Computed values

Q: What does r2SCAN+rVV10 give for PaRbS3 (space group P6_3/mmc, hexagonal)?
A: The mean atomic volume is 31 Å3/atom.

Task: estimate the DFT-PBE result for BaSnS2O8 (space group C2, monoclinic).
Answer: mean atomic volume 16 Å3/atom

Task: estimate the r2SCAN+U result for FeNaKO3 (space group Cmcm, orthorhombic).
Answer: mean atomic volume 14 Å3/atom

Task: estimate the r2SCAN+rVV10 result for CuRbBr3Cl (space group C2, monoclinic).
Answer: mean atomic volume 29 Å3/atom

Q: What does rev-vdW-DF2 give for NHS2F6 (space group P1, triclinic)?
A: The mean atomic volume is 15 Å3/atom.

Q: What does DFT-r2SCAN give for MnFe2Se4 (space group P222)?
A: The mean atomic volume is 26 Å3/atom.

Q: What does DFT-r2SCAN give for Be2PN3 (space group Imm2, orthorhombic)?
A: The mean atomic volume is 8 Å3/atom.

Q: What does r2SCANh give for Zn2Mg3Li2P4 (space group P-42m, tetragonal)?
A: The mean atomic volume is 18 Å3/atom.

Task: estimate the DFT-r2SCAN result for Ga2CoSe4 (space group I-4, tetragonal).
Answer: mean atomic volume 24 Å3/atom

Q: What does DFT-r2SCAN give for V2O5 (space group Cc, monoclinic)?
A: The mean atomic volume is 11 Å3/atom.
Measurements on V2O5 (Pmmn) find a volume of 12.91 Å³/atom (diffraction).

Q: What does DFT-r2SCAN give for Cd2Au (space group Fm-3m, cubic)?
A: The mean atomic volume is 23 Å3/atom.

Q: What does DFT-r2SCAN give for VBaS3 (space group Cc, monoclinic)?
A: The mean atomic volume is 24 Å3/atom.
Experimentally, VBaS3 (P63/mmc) has a volume of 22.06 Å³/atom (diffraction).

Q: What does DFT-PBEsol give for VTiPb2O6 (space group I4mm, tetragonal)?
A: The mean atomic volume is 13 Å3/atom.

Q: What does DFT-HSE06 give for Cs2Mo3O10 (space group C2/c)?
A: The mean atomic volume is 20 Å3/atom.

Task: estimate the r2SCAN+U result for LaCoO3 (space group Imma).
Answer: mean atomic volume 11 Å3/atom
In the lab, LaCoO3 (Pm-3m) shows a volume of 11.15 Å³/atom (diffraction).

Task: estimate the DFT-r2SCAN result for NiCa8 (space group P-6m2, hexagonal).
Answer: mean atomic volume 39 Å3/atom